formula; space group; system; expt.; theory; remark; result
Ga₂SeS; P-6m2; -; -; r2SCAN+D4; -; incompressibility 33 GPa
In2Sb2SeTe5; Cm; -; -; PET-OMAD-S (machine-learned potential); -; formation enthalpy -0.21 eV atom⁻¹
W₂SeO₉; Cmmm; -; -; DFT (PBE); -; "density ρ 5.666 g cm⁻³; avg. NN distance rNN 1.865 angstrom; a-axis lattice constant 7.400 angstrom; b-axis length 12.34 angstrom; c-axis lattice parameter 3.792 angstrom; average of the 6 shortest interatomic distances from the Se site 1.842 angstrom"
Sr₂TiSnO₆; P4/mmm; -; -; DFT (PBEsol); -; formation enthalpy -2.79 eV atom⁻¹
AgCuCl₂; R-3m; -; -; r2SCAN meta-GGA; doubtful: it includes the strain energy of another functional's geometry; formation enthalpy -0.50 eV atom⁻¹
KScZr₂O₆; Amm2; -; -; DFT (PBEsol); -; electron effective mass m* 1.57 mₑ
Pb2SnSe3; P-3m1; on the lattice of Pb2SnS3; -; SevenNet-0 (machine-learned potential); -; "elastic stiffness constant C44 47.10 GPa; νH 0.364; polycrystalline longitudinal sound velocity 3.507 km s⁻¹; polycrystalline transverse sound velocity 1.620 km s⁻¹; θD from elastic constants 182.5 K"
ZrNi₂Sb; P6₃/mmc; -; -; WC; -; D(E) averaged from about 0.2 eV below to about 0.2 eV above EF 0.745 states/eV per atom
HfZr₂SiO₈; I-42m; lattice fixed to that of HfZr₂TiO₈; -; DFT (PBEsol); -; theoretical direct gap Eg,dir 4.227 eV
Hf₂TiSe₆; R-3; under uniaxial strain of -1.2% in the [11-20] direction; -; PBE+D3(BJ); -; mean transverse strain ε_trans 0.248 %
InSbSe2Te; R3m; +1% biaxial strain in the (0001) plane; -; MACE-MPA-0+D3(BJ) (machine-learned potential); -; volume 27.6 A^3/atom
GaInN₂; P4/mmm; -; -; LAK; doubtful: the average over energy may be far from the value at the Fermi level itself, and can even change the other way; D(E) averaged from about 0.2 eV below to about 0.2 eV above EF 0.047 states/eV per atom
PbSb2O6; P-31m; -; -; GLLB-SC; -; electron effective mass m* 0.46 mₑ
K2MgF2Cl2; I4/mmm; -; -; PET-MAD-S 1.6 (machine-learned potential); -; elastic stiffness constant C44 8.48 GPa
MnRuP₂; P2₁/m; (100) biaxial strain, ε = -1.5%; -; DFT (PBEsol); -; theoretical energy band gap 0.00 eV
Co₃Pt₂Pd₃; P4mm; -; -; PET-OMat-S (machine-learned potential); without LO-TO splitting; top zone-centre optical mode 233 cm-1
fcc nickel; -; +2.25% shear, axes [110] and [001]; unstrained Ni (Fm-3m): saturation moment per atom 0.6 μB (bulk); DFT (PBE); -; magnetic moment 0.62 μ_B/atom
α-germanium telluride; -; at 3 GPa; GeTe (Fm-3m) at ambient pressure: volume 27.27 Å³/atom (diffraction); r2SCAN meta-GGA; -; volume 25.9 A^3/atom
Ga₄AlSb₅; I-4; -; -; PBE+D3; -; formation enthalpy -0.17 eV atom⁻¹
argutite (germanium dioxide); -; -; volume 9.23 Å³/atom (diffraction); DFT (PBE); -; volume 9.9 A^3/atom
RbFeF4; P4/mmm; +3% biaxial strain in the (001) plane, other dimensions held; -; r2SCAN meta-GGA; doubtful: the result may have an error that comes from the set-up or the analysis; largest atomic spin magnetic moment 3.934 Bohr magnetons
Y₂AlGaO₆; R3; -; -; DFT (PBE); -; volume 12.0 A^3/atom
TiMo₂CN₂; P-3m1; lattice fixed to that of TiNb₂CN₂; -; WC; -; D(E) averaged from about 0.2 eV below to about 0.2 eV above EF 0.542 states/eV per atom
PbSnO₃ (lead metastannate); P4mm; -; -; DFT-LDA; -; electron effective mass m* 0.27 mₑ